{"compound": "ordered Zr0.5Ti0.5O2", "space_group": "Cm", "measured": "ZrTiO4 (Pbcn): formation enthalpy -2024.1 kJ/mol (298 K)", "method": "hybrid DFT (HSE06)", "formation energy [eV/atom]": -3.4}
{"compound": "ordered Sr0.5Ca1.5AgPd", "space_group": "P-4m2", "method": "DFT (r2SCAN)", "formation energy [eV/atom]": -0.4}
{"compound": "monoclinic Cu2GeS3", "space_group": "Cc", "measured": "formation enthalpy -214 kJ/mol (by electromotive force measurements)", "method": "hybrid DFT (HSE06)", "formation energy [eV/atom]": -0.4}
{"compound": "ordered ZrS0.5SeTe0.5", "space_group": "Cm", "system": "nanosheet, 1 layer thick", "method": "r2SCAN+D3(BJ)", "formation energy [eV/atom]": -1.4}
{"compound": "CdSbO2F", "space_group": "P2_1/m", "system": "nanosheet, 1 layer thick", "method": "rVV10", "formation energy [eV/atom]": -1.5}
{"compound": "In5Al3Pd2Ce", "space_group": "Cm", "method": "rVV10", "remark": "doubtful: it includes the strain energy of another functional's geometry", "formation energy [eV/atom]": -0.3}
{"compound": "ordered Li2Ta0.5Nb0.5VS4", "space_group": "Imm2", "method": "DFT (r2SCAN)", "formation energy [eV/atom]": -1.4}
{"compound": "Sr2ZnPBi", "space_group": "P21/m", "method": "PBEsol+D3(BJ)", "remark": "doubtful: it includes the strain energy of another functional's geometry", "formation energy [eV/atom]": -0.8}